Calculated properties

evGW@r²SCAN predicts that Al2O5Si in Pnnm (under 8 GPa) has a computed band gap of 8.67 eV. When Al2O5Si (andalusite, Pnnm) at ambient pressure is measured, the band gap is 9.2 eV (300 K, normal-incidence specular reflectance).
evGW0@r²SCAN predicts that Ga2SeTe in Ima2 (under biaxial strain of +3% in the (001) plane) has a computed band gap of 0.83 eV. When GaTe0.5Se0.5 (alloy, monoclinic, C2/m) is measured, the band gap is 1.8 eV (nanostructure, photoluminescence).
rVV10 gives C10H10Br2N2Pd in C2/m (under biaxial strain of -3% in the (100) plane) a computed band gap of 1.79 eV.
rVV10 gives C6Cl2N2S4 in P21/c a computed band gap of 0.74 eV.
HSE06 gives Pb3STe2 in Immm (+1.5% biaxial strain in the (010) plane) a computed band gap of 0.96 eV.
HSE06 gives intermetallic TaNb2Ni2Al7 in Cm (+3% uniaxial strain parallel to [010]) a computed band gap of 0.00 eV.
GW (G0W0@r²SCAN) predicts that Rb2PbHfSe4 (rubidium lead hafnium selenide) in P1 has a computed band gap of 1.95 eV.
PBEsol predicts that intermetallic Mn6AlGa in P-4m2 (fixed V6AlGa cell) (remark: doubtful) has a computed band gap of 0.00 eV.